Calculations on Sc2Mo in P4/nmm with DFT (r2SCAN) (remark: the magnetic order is undecided) yield a highest magnetic moment on any atom of 0.40 μ_B, a magnetisation μ0M of 0.11 T, a magnitude of the spin polarization at the Fermi level of 23 % and a lowest energy among non-FM spin configurations, referenced to FM of 2 meV per magnetic atom.
With DFT (r2SCAN), we obtain for Gd2CoSn4 in Pnma, orthorhombic (remark: the magnetic order is undecided) a magnetization M of 0.01 μB per atom.
With rev-vdW-DF2, we obtain for rhombohedral antimony telluride in R-3m, rhombohedral a heat of formation of -0.12 eV/atom. As measured, Sb2Te3 (R-3m) has a formation enthalpy of -56.5 kJ/mol (rhombohedral, 298 K).
Calculations on Ca5Te4S in Immm with DFT (r2SCAN) yield an atomic volume of 30.6 Å^3/atom.
With PBEsol+DMFT at 600 K with a fixed double counting, we obtain for Y4FeGe8 in Pmm2 a smaller of the magnetic-ion shares of the valence and conduction band edge states in DMFT, taken as 0 when no gap exists or a wide band sets it of 0.00 %.
Calculations on the (001) surface plane of La3Ge2Si2 in C2/m, monoclinic with DFT (r2SCAN) yield a surface formation energy of 0.80 J/m^2.
With PBEsol+Gutzwiller, we obtain for Zr5Co4Ni in P4/mmm, tetragonal (bands: pbesol) a m*/m_band (Gutzwiller approximation) of 1.18, a Gutzwiller linear specific-heat coefficient γ per f.u. of 28.9 mJ/(mol K²) and a √⟨m_z²⟩ on the most magnetic site (DFT+Gutzwiller) of 1.46 μ_B.
Calculations on the (130) surface of CaCo5P3 in Cmcm with DFT (r2SCAN) yield a surface formation energy of 1.73 J/m^2.
With DFT (r2SCAN), we obtain for rock-salt dysprosium phosphide a shear modulus G of 66 GPa and an elastic modulus of 161 GPa.
Calculations on AgMg2AlS4 in I-42m, tetragonal with hybrid DFT (HSE06) yield a calculated VBM–CBM gap of 3.53 eV.
With hybrid DFT (HSE06), we obtain for CuTaO3 in R-3c, rhombohedral a calculated smallest direct gap of 2.14 eV and a bandgap calculated with spin–orbit coupling (SOC) of 2.06 eV. Measurements on CuTaO3 (R-3c) find a band gap of 2.23 eV (powder, diffuse reflectance).
With DFT (r2SCAN), we obtain for pyrochlore Y2Pt2O7 a shear modulus G of 103 GPa and an elastic modulus of 266 GPa.
Calculations on Cu2ZnSiTeSe3 in P1, triclinic with DFT (r2SCAN) yield a heat of formation of -0.41 eV/atom.
Calculations on KDy2Cu3S5 in Cmcm, orthorhombic with r2SCAN+rVV10 yield a shear modulus G of 37.1 GPa and an elastic modulus of 93.5 GPa.
With r2SCAN+rVV10, we obtain for Tl2Cr3Te6 in C2/m, monoclinic an atomic volume of 29.8 Å^3/atom.
Calculations on Ba3Ga(BO3)3 in R-3 with DFT (r2SCAN) yield a theoretical density of 5.20 g/cm^3, a decomposition energy (negative if stable) of 0 meV atom⁻¹ and a cohesive energy Ec of 6.17 eV/atom.